Simulation summary

Task: estimate the DFT-r2SCAN result for Ga7P3As2Sb2 [R3m, rhombohedral] (sheared by +2.4% between the [11-20] and [0001] axes).
Answer: lowest zone-center optical phonon frequency (negative if imaginary) 33.25 cm⁻¹

Q: What does MS0 give for AgSc2AsSe2 [I-4m2]?
A: The orientationally averaged effective hole mass (harmonic average) is 0.927 m0.

Task: estimate the DFT (LDA) result for Al2GaInN4 [C2/m, monoclinic].
Answer: calculated band gap 1.9 eV

Measurements on ScCsS2O8 (trigonal, anhydrous alum type, P321) find a formation enthalpy of -619.4 kcal/mol (298 K, solution calorimetry).
Task: estimate the DFT-PBEsol result for ScCsS2O8 [P-3m1, trigonal].
Answer: heat of formation -2.2 eV per atom

Q: What does DFT (LDA) give for Mo2Nb [Fmmm, orthorhombic]?
A: The calculated band gap is 0.0 eV.

Q: What does DFT-PBEsol give for ScFe2CrN [P4/mmm, tetragonal] (remark: doubtful: the cell isn't fully relaxed)?
A: The heat of formation is -0.3 eV per atom.

Q: What does DFT-PBEsol give for SrBiPO6 [P312]?
A: The lowest zone-center optical phonon frequency (negative if imaginary) is 110.1 cm⁻¹, the mean clamped-ion dielectric constant is 4.402, the static refractive index n(0) averaged over directions is 2.098 and the birefringence (ne − no) is -0.463.

Q: What does DFT-HSE06 give for yttrium oxytelluride (Y2O2Te) [I4/mmm, tetragonal]?
A: The calculated band gap is 1.7 eV.

Task: estimate the DFT-PBEsol result for InAl2NP2 [Imm2].
Answer: volume 18 Å^3/atom

As measured, CuInTe2 (I-42d) has a = 6.17 Å (chalcopyrite, 300 K) and a density of 6.1 g/cm³ (chalcopyrite).
Task: estimate the DFT-r2SCAN result for chalcopyrite copper indium ditelluride.
Answer: lattice parameter along the a axis 6.233 Å, length of lattice vector c 12.49 Å, ρ 5.937 g/cm³ and avg. NN distance rNN 2.645 Å

As measured, Ga0.5Al0.5N (alloy, P63mc) has an electron mobility of 33.6 cm²/(V s) (film, doped, 1.4e+18 carriers per cm³, 295 K, Hall mobility, van der Pauw Hall effect). As measured, Ga0.5Al0.5N (alloy, wurtzite, P63mc) has a hole mobility of 2.7 cm²/(V s) (film, 2.2e+17 carriers per cm³, p-type, Mg-doped, on AlN/sapphire template).
Task: estimate the PBEsol on HSE06 bands + SOC result for ordered Ga0.5Al0.5N [R-3m, rhombohedral] (under 12 GPa).
Answer: one-third of the trace of the electron mobility tensor at 300 K 622.3 cm² V⁻¹ s⁻¹, in-plane (basal) electron mobility at 300 K 588.3 cm² V⁻¹ s⁻¹, electron mobility parallel to c at 300 K 690.5 cm² V⁻¹ s⁻¹, 300 K hole mobility μp, avg. over crystal directions 48.11 cm² V⁻¹ s⁻¹, basal-plane μp at 300 K 48.53 cm² V⁻¹ s⁻¹ and 300 K hole mobility along the crystallographic c axis 47.26 cm² V⁻¹ s⁻¹

As measured, unstrained ZrSi (Cmcm) has a volume of 17.49 Å³/atom (diffraction).
Task: estimate the MACE-MPA-0 (machine-learned potential) result for CrB-type zirconium monosilicide (biaxially strained by +2% in the (010) plane).
Answer: volume 18 Å^3/atom

Q: What does DFT-PBEsol give for Ga4AsBi3 [I-42m, tetragonal]?
A: The heat of formation is 0.0 eV per atom.

Q: What does DFT-PBEsol give for Al3ZnRu2 [Cmmm, orthorhombic]?
A: The lowest zone-center optical phonon frequency (negative if imaginary) is 86.63 cm⁻¹.

Task: estimate the r2SCAN+D3(BJ)-ATM result for BiAlCsH [P3m1, trigonal].
Answer: electron band mass 0.08 m0

Q: What does DFT-PBEsol give for zinc metavanadate (ZnV2O6) [C2, monoclinic]?
A: The avg. NN distance rNN is 1.733 Å, the distance from oxygen to the closest atom in its first coordination shell is 1.652 Å and the longest O bond length in the first coordination shell is 1.979 Å.

Task: estimate the PET-OMAD-S (machine-learned potential) result for W2VTi [F-43m, cubic].
Answer: lowest zone-center optical phonon frequency (negative if imaginary) 158.8 cm⁻¹

Q: What does DFT-PBEsol give for Ga2Cu2Ba [I4/mmm, tetragonal]?
A: The ρλ along the c-axis is 17.14 10⁻¹⁶ Ω m².

Task: estimate the DFT-PBEsol result for InGd2La [P4/mmm, tetragonal] (remark: not the ground state).
Answer: lowest zone-center optical phonon frequency (negative if imaginary) 70.49 cm⁻¹

Task: estimate the DFT-PBEsol result for GaInSc2O6 [P-3m1, trigonal].
Answer: single-crystal elastic constant C13 85.60 GPa, single-crystal elastic constant C33 265.6 GPa, single-crystal elastic constant C44 64.09 GPa, Poisson's ratio (Hill) 0.377, longitudinal wave velocity of the polycrystalline aggregate 6.702 km s⁻¹ and isotropic aggregate VS 2.975 km s⁻¹

Q: What does r2SCAN+rVV10 give for titanium orthosilicate (TiSiO4) [I41md, tetragonal]?
A: The volume is 9 Å^3/atom.

Q: What does DFT-r2SCAN give for NiAlP [P63/mmc, hexagonal] (constrained to the MgNiP lattice)?
A: The net magnetization is 0.0 Bohr magnetons per atom.

Q: What does DFT-r2SCAN give for NaAgHgGeSSe3 [P1] (+1% biaxial strain in the (010) plane)?
A: The lowest zone-center optical phonon frequency (negative if imaginary) is 24.47 cm⁻¹.

Q: What does DFT-r2SCAN give for Li2Ga2S3Se [C2]?
A: The volume is 21 Å^3/atom.